DFT results

hexagonal TaSi2 by optB86b-vdW -> unit-cell edge length a 4.794 Å, lattice parameter c 6.586 Å [expt.: a = 4.781 Å (hexagonal)]
hcp Ho by B3LYP -> unit-cell edge length a 3.632 Å, lattice parameter c 5.676 Å [expt.: a = 3.577, c = 5.616 Å]
Sc2Al in P63/mmc by AM05 -> unit-cell edge length a 4.857 Å, lattice parameter c 6.090 Å [expt.: a = 4.888, c = 6.166 Å (Ni2In type, powder, X-ray diffraction)]
δ-YH2 in Fm-3m by vdW-DF3-opt2 -> unit-cell edge length a 5.180 Å [expt.: a = 5.207 Å (fluorite, 298 K)]
D024 ZrPd3 in P6_3/mmc by r2SCAN -> unit-cell edge length a 5.646 Å, lattice parameter c 9.279 Å [expt.: a = 5.612, c = 9.235 Å (DO24)]
Pd2Al in Pnma by MS2 -> unit-cell edge length a 5.387 Å, unit cell dimension b 4.051 Å, lattice parameter c 7.789 Å
AlB2-type YSi2 by PBE+D3 -> unit-cell edge length a 4.054 Å, lattice parameter c 3.886 Å [expt.: a = 3.85, c = 4.14 Å (diffraction)]
Ba2YGaTe5 in Cmc2_1 by PBE -> unit-cell edge length a 4.499 Å, unit cell dimension b 20.554 Å, lattice parameter c 14.212 Å [expt.: a = 4.441, b = 20.035, c = 14.053 Å (153 K, diffraction, on the paper's own axes)]
monoclinic TlGaSe2 by r2SCAN0 -> unit-cell edge length a 10.839 Å, unit cell dimension b 10.795 Å, lattice parameter c 15.832 Å, interaxial angle β 99.73 degrees [expt.: a = 10.772, b = 10.771, c = 15.636 Å (monoclinic layered, literature crystal structure, on the paper's own axes)]
zinc-blende AlP by AM05 -> unit-cell edge length a 5.479 Å [expt.: a = 5.451 Å (cubic)]
spinel ZnMn2O4 by r2SCAN+rVV10 -> unit-cell edge length a 5.687 Å, lattice parameter c 9.210 Å [expt.: a = 8.087 Å (spinel, face-centred spinel cell)]
Fe2B2O5 in P-1 by r2SCAN+D3 (remark: D3 may have made this false) -> unit-cell edge length a 3.222 Å, unit cell dimension b 6.122 Å, lattice parameter c 9.291 Å, α 104.14 degrees, interaxial angle β 90.08 degrees, interaxial angle gamma 91.72 degrees [expt.: a = 3.239, b = 6.168, c = 9.387 Å (single crystal, single-crystal X-ray diffraction, on the paper's own axes)]
orthorhombic Mo2C by revPBE -> unit-cell edge length a 4.757 Å, unit cell dimension b 6.080 Å, lattice parameter c 5.239 Å [expt.: a = 4.731 Å (powder XRD, on the paper's own axes)]
Cs2CdSn3Se8 in P2_12_12_1 by PBE0 -> unit-cell edge length a 8.095 Å, unit cell dimension b 13.652 Å, lattice parameter c 18.760 Å [expt.: a = 7.934, b = 12.734, c = 18.539 Å (293 K, diffraction, on the paper's own axes)]
D022 VNi3 by rev-vdW-DF2 -> unit-cell edge length a 3.506 Å, lattice parameter c 7.167 Å [expt.: a = 3.522, c = 7.184 Å (diffraction)]
Cs2CuNbSe4 in Fddd by HSE06 -> unit-cell edge length a 5.825 Å, unit cell dimension b 14.881 Å, lattice parameter c 25.955 Å [expt.: a = 5.804, b = 14.486, c = 25.418 Å (293 K, X-ray diffraction, on the paper's own axes)]